We ran r²SCAN on L10 CoPt and found that its mean density of states in a window of roughly ±0.4 eV centred on E_F is 0.831 states/eV per atom, its spin polarisation near the Fermi level is -64.20 % and its max. atomic spin moment m_s is 2.170 Bohr magnetons. Experimentally, it has an ordered moment of 1.7 μB (for Co, on a powder).

We ran BEEF-vdW on neutral indium on the aluminum site (In(Al)) in ZrZnInAl in Pmmm (32-atom supercell) and found that its mean density of states in a window of roughly ±0.4 eV centred on E_F is 0.282 states/eV per atom.

When SnNb2O6 in C2/c is calculated with OFR2, the theoretical largest gap near E_F is 1.920 eV and the theoretical energy gap between occupied and unoccupied states is 1.920 eV. Experiment gives it an optical gap of 2.3 eV (powder, diffuse reflectance).

We ran PBEsol+D3 on neutral selenium on the copper site (Se(Cu)) in a sheet of CuBiSeTe (32-atom supercell) (remark: doubtful: the moment doesn't fit the electron count, so bands are partly filled on this k-mesh) and found that its total spin moment per cell is 0.821 Bohr magnetons and its max. atomic spin moment m_s is 0.068 Bohr magnetons.

We ran HSE on S substituting for O (site 2 of 6) in LaTiNbO6 in C2 (1 in 24) (remark: doubtful: the cells may differ in a second way, such as a distortion that only some of them made, so their differences needn't come from the stated change) and found that its mean dopant–neighbour distance over the 2 closest atoms is 2.368 Å and its lattice volume change on a per-atom basis is 3.114 %.

When tetragonal SiS2 in I-42d is calculated with OFR2, the theoretical largest gap near E_F is 3.094 eV and the theoretical energy gap between occupied and unoccupied states is 3.094 eV.

We ran r²SCAN on an yttrium dopant on a hafnium site (Y(Hf)) (6-fold site) in Hf3Si2 in P4/mbm (substitution level 1/18) and found that its mean density of states in a window of roughly ±0.4 eV centred on E_F is 0.635 states/eV per atom.

When Cs2AgCuBr6 in I4/mmm is calculated with r²SCAN, the lattice parameter along the a axis is 7.503 Å and the lattice constant c is 11.41 Å.

When Ag4SbAs3Se4 in Pm is calculated with GGA-PBEsol, the mean atomic volume is 25.8 A^3/atom.

When the (110) surface of CaMgYZn in P4mm (5.0 Å film) is calculated with HSE (remark: doubtful: it includes the strain energy of another functional's geometry), the surface energy is 0.76 J/m2.

We ran WC on PuRh3 in R-3m (remark: doubtful: a missing or small moment may come from starting with too little spin, or none) and found that its mean density of states in a window of roughly ±0.4 eV centred on E_F is 3.470 states/eV per atom.

When the (001) surface of RhSn4 in I41/acd (5.8 Å film) is calculated with HSE, the mean density of states in a window of roughly ±0.2 eV centred on E_F is 0.446 states/eV per atom.

When the (100) surface of Sr4Bi2O in I4mm (7.5 Å film) is calculated with r²SCAN, the nearest-neighbor distance averaged over all atoms is 2.818 Å, the height difference between the highest and lowest nuclei in the film is 5.509 Å and the smallest interatomic separation is 2.469 Å.

We ran DFT-LDA on a nanosheet of SnO2 and found that its ionisation energy is 8.66 eV.

We ran DFT-LDA on the YFe2BSi (100) surface in I4mm (film 7.4 angstroms in thickness) and found that its theoretical band-gap energy is 0.00 eV.

When Zr3Ta3SiGe2 in P-6 is calculated with HSE, the E_form is -0.66 eV/atom.